Simulation summary

vdW-DF3-opt2 predicts that F4LiY (space group I41/a) has a unit cell dimension a of 5.169 angstrom and a c lattice constant of 10.744 angstrom. In experiments on F4LiY (I41/a), a = 5.175, c = 10.74 Å (scheelite type).
LAK predicts that KB6 (space group Pm-3m) has a unit cell dimension a of 4.224 angstrom. Measurements on it find a = 4.232 Å.
optB86b-vdW predicts that Aurivillius-phase Bi2Nb2O9Sr (space group Cmc21) has a unit cell dimension a of 24.880 angstrom, a unit-cell edge length b of 5.566 angstrom and a c lattice constant of 5.568 angstrom. Experiment gives it a = 25, b = 5.506, c = 5.506 Å (diffraction, on the paper's own axes).
PBE+D3 gives Na2O2 (space group P-62m) a unit cell dimension a of 6.179 angstrom and a c lattice constant of 4.432 angstrom. Experimentally, it has a = 6.22, c = 4.47 Å (hexagonal).
r2SCAN meta-GGA gives Al2Ca3O12Si3 (space group Ia-3d) a unit cell dimension a of 11.839 angstrom. As measured, Al2Ca3O12Si3 (Ia-3d) has a = 11.85 Å (garnet, synthetic, anhydrous).
rev-vdW-DF2 predicts that CdCr2S4 thiospinel has a unit cell dimension a of 10.246 angstrom. As measured, it has a = 10.19 Å (spinel).
HSE06 hybrid DFT predicts that Ni3Sn-type LaAl3 (space group P63/mmc) has a unit cell dimension a of 6.719 angstrom and a c lattice constant of 4.526 angstrom. When LaAl3 (P63/mmc) is measured, a = 6.662, c = 4.609 Å (hexagonal, Mg3Cd type).
HSE06+D3 predicts that h-HoMnO3 has a unit cell dimension a of 6.048 angstrom and a c lattice constant of 11.323 angstrom. Measurements on HoMnO3 (P63cm) find a = 6.135, c = 11.418 Å (hexagonal, 298 K, synchrotron powder XRD).
rVV10 gives skutterudite CeRu4Sb12 a unit cell dimension a of 9.483 angstrom. When CeRu4Sb12 (Im-3) is measured, a = 9.272 Å.
revPBE+D3 predicts that HoRh (space group Pm-3m) has a unit cell dimension a of 3.355 angstrom. In experiments on HoRh (Pm-3m), a = 3.388 Å.
LAK gives gillespite I (BaFeO10Si4) a unit cell dimension a of 7.547 angstrom and a c lattice constant of 16.261 angstrom. As measured, it has a = 7.516, c = 16.077 Å (gillespite).
SCAN predicts that α-IrLi2O3 (space group C2/m) has a unit cell dimension a of 5.040 angstrom, a unit-cell edge length b of 8.864 angstrom, a c lattice constant of 5.080 angstrom and a lattice angle β of 108.98 deg. When it is measured, a = 5.17, b = 8.937, c = 5.123 Å (powder XRD, on the paper's own axes).
r2SCAN meta-GGA gives spinel MnCr2S4 (space group Fd-3m) a unit cell dimension a of 10.104 angstrom. In the lab, it shows a = 10.129 Å (spinel).
DFT-LDA predicts that orthorhombic BeSiN2 (space group Pna21) has a unit cell dimension a of 4.936 angstrom, a unit-cell edge length b of 5.694 angstrom and a c lattice constant of 4.637 angstrom. In the lab, it shows a = 2.869, c = 4.668 Å (mean value; basic cell, superstructure ignored, on the paper's own axes).
BEEF-vdW gives GdRh2Si2 (space group I4/mmm) a unit cell dimension a of 4.085 angstrom and a c lattice constant of 10.056 angstrom. In experiments on it, a = 4.042, c = 9.986 Å (ThCr2Si2-type tetragonal, powder X-ray diffraction).
BLYP gives pyrite-type NiS2 (space group Pa-3) a unit cell dimension a of 5.810 angstrom. Measurements on it find a = 5.675 Å (synchrotron powder XRD).
HSE06 hybrid DFT predicts that In4Te3 (space group Pnnm) has a unit cell dimension a of 13.126 angstrom, a unit-cell edge length b of 15.170 angstrom and a c lattice constant of 4.578 angstrom. In experiments on In4Te3 (Pnnm), a = 12.749 Å (single crystal, single-crystal X-ray diffraction, on the paper's own axes).
B3LYP predicts that alpha-Sr3(PO4)2 (space group R-3m) has a unit cell dimension a of 5.467 angstrom and a c lattice constant of 19.950 angstrom. Measurements on Sr3(PO4)2 (R-3m) find a = 5.39 Å (single crystal, single-crystal diffraction).
PBE+D3 gives In3Lu5 (space group P63/mcm) a unit cell dimension a of 8.790 angstrom and a c lattice constant of 6.272 angstrom.
r2SCAN+D3 predicts that HfNiSn half-Heusler has a unit cell dimension a of 6.050 angstrom. As measured, it has a = 6.084 Å (diffraction).
DFT (PBEsol) predicts that half-Heusler IrMnSn has a unit cell dimension a of 6.058 angstrom. In experiments on it, a = 6.182 Å (diffraction).
AM05 predicts that ScOs2 (space group P63/mmc) has a unit cell dimension a of 5.158 angstrom and a c lattice constant of 8.433 angstrom. As measured, it has a = 5.179, c = 8.484 Å (hexagonal Laves C14, MgZn2-type, 300 K, powder XRD).
r2SCAN meta-GGA predicts that AuCdCsS2 (space group Cmme) has a unit cell dimension a of 6.672 angstrom, a unit-cell edge length b of 14.136 angstrom and a c lattice constant of 6.129 angstrom. In experiments on AuCdCsS2 (Cmme), a = 6.583, b = 14.055, c = 6.037 Å (diffraction, on the paper's own axes).
SCAN gives Cl3V (space group R-3) a unit cell dimension a of 6.107 angstrom and a c lattice constant of 17.836 angstrom. In experiments on it, a = 6.02, c = 17.38 Å (DO5).
MS2 predicts that kesterite Cu2GeSe4Zn has a unit cell dimension a of 5.574 angstrom and a c lattice constant of 11.069 angstrom. Measurements on it find a = 5.61 Å (X-ray diffraction).
r2SCAN+rVV10 predicts that CeIn3 (space group Pm-3m) has a unit cell dimension a of 4.666 angstrom. In the lab, CeIn3 (Pm-3m) shows a = 4.691 Å (diffraction).
HSE06 hybrid DFT gives OTeTh (space group P4/nmm) (remark: it relaxed far from the starting structure) a unit cell dimension a of 4.017 angstrom and a c lattice constant of 8.938 angstrom. Experiment gives it a = 4.117, c = 7.529 Å (100 K, diffraction).
HSE06+D3 predicts that AsI3 (space group R-3) has a unit cell dimension a of 7.036 angstrom and a c lattice constant of 19.963 angstrom. When it is measured, a = 7.215, c = 21.468 Å.
optB88-vdW predicts that post-perovskite CaO3Pt has a unit cell dimension a of 3.171 angstrom, a unit-cell edge length b of 9.909 angstrom and a c lattice constant of 7.399 angstrom. Measurements on it find a = 3.126, b = 9.92, c = 7.351 Å (on the paper's own axes).
r2SCAN+rVV10 gives Eu3S4 (space group I-43d) a unit cell dimension a of 8.529 angstrom. In experiments on it, a = 8.537 Å (Th3P4 type).
r2SCAN+D3 gives L12 Pt3Sc a unit cell dimension a of 3.957 angstrom. Measurements on Pt3Sc (Pm-3m) find a = 3.958 Å (diffraction).
LAK predicts that K2S (space group Fm-3m) has a unit cell dimension a of 7.372 angstrom. When K2S (Fm-3m) is measured, a = 7.39 Å (fluorite, X-ray diffraction).